Simulation summary

L12 Pt₃Ti by rSCAN → mean Fermi speed 2.765 10⁵ m/s, Voigt–Reuss–Hill shear modulus 115.8 GPa, Young's modulus E in the Hill approximation 302.1 GPa, second-order elastic constant C11 365.9 GPa, second-order elastic constant C12 204.0 GPa, second-order elastic constant C44 147.1 GPa
NiPdCoFe in P4mm, No. 99 by PBEsol (remark: doubtful) → mean Fermi speed 2.477 10⁵ m/s
Ag in Im-3m by SCAN → mean Fermi speed 14.36 10⁵ m/s
AgNi in R3̄m, No. 166 by PBE → mean Fermi speed 3.226 10⁵ m/s, largest on-site spin moment 0.273 μB
L12 InAg₃ by r²SCAN → mean Fermi speed 12.66 10⁵ m/s, Voigt–Reuss–Hill shear modulus 22.68 GPa, Young's modulus E in the Hill approximation 62.81 GPa, second-order elastic constant C11 103.1 GPa, second-order elastic constant C12 84.50 GPa, second-order elastic constant C44 40.52 GPa; vs expt.: InAg3 (alloy, P63/mmc): Young's modulus = 82.3 GPa (303 K, nanoindentation)
AlYAs₂ in P4/mmm, No. 123 by PBEsol → mean Fermi speed 5.907 10⁵ m/s, Voigt–Reuss–Hill shear modulus 39.19 GPa, Young's modulus E in the Hill approximation 100.7 GPa, second-order elastic constant C11 143.4 GPa, second-order elastic constant C12 66.19 GPa, second-order elastic constant C13 31.92 GPa
Cu3Au-type PtNi₃ by AM05 (remark: doubtful) → mean Fermi speed 2.342 10⁵ m/s
SnAuAg₂ in P3m1, No. 156 by r²SCAN → mean Fermi speed 10.58 10⁵ m/s
MgIn3 in P4/mmm, started as Cmmm by MS2 (remark: doubtful) → mean Fermi speed 9.315 10⁵ m/s
LiC in P6₃/mmc, No. 194 by WC → mean Fermi speed 4.535 10⁵ m/s
HfZrCSe in R3m, +2.4% biaxial strain in the (0001) plane, other dimensions held by WC (remark: doubtful) → mean Fermi speed 5.083 10⁵ m/s
GaSi₂ in P3̄m1, No. 164 by WC → mean Fermi speed 12.49 10⁵ m/s
VTiSi2 in Cmmm, on the lattice of HfTiSi2 by LDA (remark: doubtful) → mean Fermi speed 2.596 10⁵ m/s
AlSb in P4/mmm, No. 123, lattice fixed to that of GaSb by WC (remark: doubtful) → mean Fermi speed 9.710 10⁵ m/s
AuCu3-type Bi₃La by AM05 (remark: doubtful) → mean Fermi speed 8.306 10⁵ m/s
NbTi in Pmmn, No. 59 by r²SCAN (remark: doubtful) → mean Fermi speed 2.905 10⁵ m/s
Co3Fe in Pm-3m, on the lattice of Pt3Fe by PBEsol → mean Fermi speed 2.624 10⁵ m/s, spin polarization near the Fermi level -76.10 %, Voigt–Reuss–Hill shear modulus 28.16 GPa, Young's modulus E in the Hill approximation 65.87 GPa, second-order elastic constant C11 55.87 GPa, second-order elastic constant C12 21.89 GPa
MgRh in Pm-3m, on the lattice of MgAg by r²SCAN → mean Fermi speed 5.861 10⁵ m/s
VPbN₂ in R3̄m, No. 166, under an applied pressure of 8 GPa by RPBE → mean Fermi speed 4.273 10⁵ m/s
PbMg₂ in P3̄m1, No. 164 by PBEsol+D3(BJ) (remark: doubtful) → mean Fermi speed 10.23 10⁵ m/s
CsCl-type AlRu by PBEsol (remark: doubtful) → mean Fermi speed 5.696 10⁵ m/s
AlB2-type HoB₂, (0001)-plane biaxial strain: +1% by PBE+U → mean Fermi speed 6.049 10⁵ m/s, largest on-site spin moment 3.981 μB, strain energy Es 2.662 meV atom⁻¹, ⟨σ∥⟩ (tension positive) 3.767 GPa
SnGaAs₂ in R3̄m, No. 166, under an applied pressure of 7.5 GPa by LDA (VWN) (remark: doubtful) → mean Fermi speed 9.895 10⁵ m/s
PtAg₃ in Pm3̄m, No. 221, (001)-plane biaxial strain: +2.25% by MS2 → mean Fermi speed 8.584 10⁵ m/s
ordered Hg₀.₅Zn₀.₅ in P4/mmm, No. 123 by PBE (remark: doubtful) → mean Fermi speed 13.03 10⁵ m/s
full-Heusler AlFeCo₂, uniaxial strain ∥ [001]: +1.5% by PBE → mean Fermi speed 6.349 10⁵ m/s, largest on-site spin moment 2.744 μB, strain energy Es 1.059 meV atom⁻¹, axial stress under uniaxial loading (tensile positive) 2.220 GPa; vs expt.: CoFe0.5Al0.5 (Pm-3m): ordered moment = 2.68 μB (film, 10 nm, for Fe, 300 K, XMCD sum rules)
PdTeSe in P3m1, No. 156, (0001)-plane biaxial strain: +3% by PBE+D3(BJ) (remark: doubtful) → mean Fermi speed 5.650 10⁵ m/s
PbSiSb₂ in P3m1, No. 156 by PBE (remark: doubtful) → mean Fermi speed 7.769 10⁵ m/s
BiI in P6₃/mmc, No. 194 by PBE+D3(BJ) → mean Fermi speed 4.518 10⁵ m/s, ΔE (vs. C2/m phase) 767.7 meV atom⁻¹
ordered GaAs₀.₅Sb₀.₅ in Pmm2, No. 25, lattice fixed to that of Al₂AsSb by WC (remark: doubtful) → mean Fermi speed 9.639 10⁵ m/s
α-MnTe, uniaxial strain ∥ [0001]: -4.5% by LDA → mean Fermi speed 2.894 10⁵ m/s, largest on-site spin moment 3.688 μB; vs expt.: unstrained MnTe (NiAs type, P63/mmc): ordered moment = 5 μB (for Mn)
Mo₂GeC in P3m1, No. 156 by PBE → mean Fermi speed 2.349 10⁵ m/s